Simulation summary

We ran OFR2 on diiron arsenide (space group P4/nmm) and found that its enthalpy of formation is 0.0 eV per atom.

When In$_2$BaO$_4$ (space group P2$_1$/c) is calculated with vdW-DF-cx, the a-axis lattice constant is 10.400 angstrom, the lattice constant b is 5.846 angstrom, the c-axis length is 14.443 angstrom and the β is 109.84 deg.

As measured, Ca2Fe2O5 (Pnma) has a volume of 12.40 Å³/atom (diffraction). We ran vdW-DF-cx on brownmillerite dicalcium ferrite and found that its average volume per atom is 12 Å³ per atom.

We ran an optimally tuned hybrid with spin-orbit coupling on Na3MoO4Cl (space group P4/nmm) (on the r2SCAN structure) and found that its calculated minimum direct band gap is 7.40 eV.

We ran BLYP on alpha-NiS (space group P63/mmc) (remark: in its own antiferromagnetic order) and found that its total magnetic moment per atom is 0.0 μB/atom.

When cubic sodium wolframate is calculated with r²SCAN+rVV10, corrected for spin-orbit coupling, the calculated band-gap energy is 5.7 eV.

In experiments on CuAl2O4 (Fd-3m), a = 8.079 Å (spinel, quenched from 1173 K, X-ray diffraction). When copper(II) aluminate (space group Fd-3m) is calculated with B3LYP, the a-axis lattice constant is 8.137 angstrom.

Experimentally, YbAs (Fm-3m) has a formation enthalpy of -61.8 kcal/mol, or -1.34 eV/atom (NaCl structure). When rock-salt ytterbium monoarsenide is calculated with vdW-DF-cx, the enthalpy of formation is -1.2 eV per atom.

We ran LAK on MnPb$_2$O$_4$ (space group P-42$_1$c) and found that its enthalpy of formation is -1.7 eV per atom.

Experimentally, PtS (P42/mmc) has an optical gap of 0.8 eV (tetragonal, B17, polycrystal). When tetragonal platinous sulfide (geometry optimized with r2SCAN) is calculated with PBE0, the calculated band-gap energy is 2.3 eV.

Experiment gives InSb2S4Cl (C2/m) a band gap of 1.8 eV (UV-vis diffuse reflectance). We ran r²SCAN+D3 on InSb$_2$S$_4$Cl (space group C2/m) and found that its calculated band-gap energy is 1.8 eV.

When KClO4 (space group Pnma) is calculated with DFT-r2SCAN (remark: of the electrons alone, at long wavelengths), the Δn is 0.00400.